Simulation summary

formula & symmetry & system & functional & remark & result & expt. \\
\hline
LaPtSiGe & Amm2 & - & GGA-PBEsol & - & mean density of states in a window of roughly ±0.4 eV centred on E$_{F}$ 0.364 states/eV per atom; mixing enthalpy with respect to Cmcm LaPtSi$_{2}$ and Cmcm LaPtGe$_{2}$ 9.844 meV atom⁻¹ & - \\
CrRu$_{3}$Al$_{2}$ & Cmmm & - & PBEsol+DMFT & - & maximum PM-phase persistent d-shell moment 0.899 μB; maximum instantaneous local moment of a d shell 2.161 μB; quasiparticle mass enhancement factor m*/m$_{b}$ 1.623 & - \\
Hf3Al2 & P42/mnm & (100) surface, 15.0 Å film & r²SCAN & - & surface energy per unit area 2.15 J m⁻² & - \\
Au8Ge & I4/mmm & (110) surface, 12.3 Å film & r²SCAN & - & work function Φ 4.92 eV & - \\
Sr2MgBi2 & Cmc21 & (110) surface, 18.8 Å film & optB88-vdW & - & E$_{vac}$ − E$_{CBM}$ 2.13 eV & - \\
Mo$_{2}$S$_{2}$SeTe & - & 2D slab & r²SCAN & doubtful & E$_{vac}$ − E$_{CBM}$ 3.84 eV & - \\
YbCeSe$_{3}$ & Cmcm & (100) surface, 6.0 Å thick film & r²SCAN & 4f levels left out & E$_{vac}$ − E$_{VBM}$ 5.45 eV & - \\
Li$_{9}$NS$_{3}$ & Pm$\bar{3}$m & - & r²SCAN & - & lattice parameter along the a axis 5.484 Å & a = 5.515 Å \\
CaRhBi & Pnma & (100) surface, 3.6 Å thick film & r2SCAN+SOC & - & E$_{vac}$ − E$_{CBM}$ 3.28 eV & - \\
SrNi$_{2}$Si$_{2}$N & I4/mmm & (100) surface, 3.8 Å thick film & HSE & - & work function Φ 3.60 eV & - \\
BeHgS$_{2}$ & R3m & - & r²SCAN & - & lattice parameter along the a axis 3.749 Å; unit-cell edge length c 19.35 Å & - \\
orthorhombic antimony trisulfide & - & point defect Pb$_{\mathrm{Sb}}$ (3-fold site), substitution level 1/16 & r2SCAN+D3(BJ) & - & lattice parameter along the a axis 11.45 Å; b-axis lattice constant 3.816 Å; unit-cell edge length c 11.26 Å; doped-site bond distance d$_{avg}$, averaged over the 3 nearest neighbours 2.804 Å; relative variation of the volume per atom -0.012 % & - \\
SrPdIn & Pnma & (001) surface, 12.7 Å thick film & r²SCAN & - & mean density of states in a window of roughly ±0.2 eV centred on E$_{F}$ 0.601 states/eV per atom & - \\
ScIrAu$_{2}$ & P4/mmm & point defect H$_{\mathrm{i}}^{0}$, 32-site supercell & vdW-DF3-opt2 & - & mean density of states in a window of roughly ±0.4 eV centred on E$_{F}$ 0.213 states/eV per atom & - \\
K2ZnO2 & Ibam & Ba substituting for K, 1 in 12 & r²SCAN & - & lattice parameter along the a axis 6.093 Å; b-axis lattice constant 10.42 Å; unit-cell edge length c 5.442 Å; doped-site bond distance d$_{avg}$, averaged over the 10 nearest neighbours 3.011 Å; relative variation of the volume per atom 3.520 % & - \\
kyanite (Al$_{2}$SiO$_{5}$) & - & point defect Li$_{\mathrm{Si}}$ (site 2 of 2), substitution level 1/8 & MS-PBEl & - & net magnetic moment of the simulation cell (spin only) 3 μB; largest local magnetic moment (spin contribution) 0.677 μB & - \\